r2SCAN+SOC run on Zr6FeCd5 in Immm, at 6 GPa finished: density of states N(E) averaged over approximately EF ± 0.4 eV = 0.643 states/eV per atom
DFT (PBEsol) run on Hf5TiC2N4 in C2/m finished: density of states N(E) averaged over approximately EF ± 0.4 eV = 0.277 states/eV per atom
WC run on Ba5SrLa2Zn8 in I4/mmm (remark: doubtful) finished: density of states N(E) averaged over approximately EF ± 0.4 eV = 0.787 states/eV per atom
DFT (PBEsol) run on iron distannide in Fddd, spin-polarized, FM finished: density of states N(E) averaged over approximately EF ± 0.4 eV = 0.741 states/eV per atom, electron spin polarization in an energy window around EF = -26.17 %, largest on-site spin moment = 1.736 μ_B [lab value: FeSn2 (I4/mcm): ordered moment = 1.7 μB (for Fe, at 5 K)]
DFT (PBEsol) run on TiNb11 in Cmmm, uniaxial strain ε = -3% along [100] finished: density of states N(E) averaged over approximately EF ± 0.4 eV = 1.414 states/eV per atom
r2SCAN+rVV10 run on TiCo2Ge in P42/mmc finished: density of states N(E) averaged over approximately EF ± 0.4 eV = 0.395 states/eV per atom, electron spin polarization in an energy window around EF = 78.87 %, largest on-site spin moment = 1.189 μ_B
DFT (r2SCAN) run on Heusler FeNi2Ga, parallel magnetic moments finished: density of states N(E) averaged over approximately EF ± 0.4 eV = 0.793 states/eV per atom, electron spin polarization in an energy window around EF = -50.40 %, largest on-site spin moment = 3.068 μ_B
DFT (PBEsol) run on Ba3Sr3Pb2SbGe3 in C2 finished: density of states N(E) averaged over approximately EF ± 0.4 eV = 0.544 states/eV per atom
r2SCAN+rVV10 run on MnRu8Pt2Pd in Amm2 (remark: not the ground state) finished: density of states N(E) averaged over approximately EF ± 0.4 eV = 1.019 states/eV per atom, electron spin polarization in an energy window around EF = -0.43 %, largest on-site spin moment = 3.775 μ_B
DFT (PBEsol) run on SrCaFeGeO6 in P4_2/mmc finished: density of states N(E) averaged over approximately EF ± 0.4 eV = 0.285 states/eV per atom, largest on-site spin moment = 2.991 μ_B, total energy with respect to the F-43m-ordered phase = -10.90 meV per atom
vdW-DF2 run on PdNi3Au3In5 in P3m1 finished: density of states N(E) averaged over approximately EF ± 0.4 eV = 0.488 states/eV per atom
BEEF-vdW run on KUCuS3 in Cmcm, +1.5% [001] uniaxial strain, lateral dimensions fixed finished: density of states N(E) averaged over approximately EF ± 0.4 eV = 0.639 states/eV per atom, electron spin polarization in an energy window around EF = 99.69 %, largest on-site spin moment = 2.066 μ_B
DFT (PBEsol) run on HfMn2Cu3 in P4/mmm finished: density of states N(E) averaged over approximately EF ± 0.4 eV = 0.946 states/eV per atom, highest Gamma-point phonon wavenumber of the calculated cell = 264.8 1/cm, largest on-site spin moment = 3.296 μ_B
r2SCAN+rVV10 run on Co2Fe5Ni5 in C2/m finished: density of states N(E) averaged over approximately EF ± 0.4 eV = 0.648 states/eV per atom, electron spin polarization in an energy window around EF = -58.60 %, largest on-site spin moment = 3.039 μ_B
r2SCAN-L run on WTiSn2Te8 in C2/m finished: density of states N(E) averaged over approximately EF ± 0.4 eV = 0.629 states/eV per atom
rev-vdW-DF2 run on Hf3TaS2Se4Te2 in P3m1 finished: density of states N(E) averaged over approximately EF ± 0.4 eV = 0.529 states/eV per atom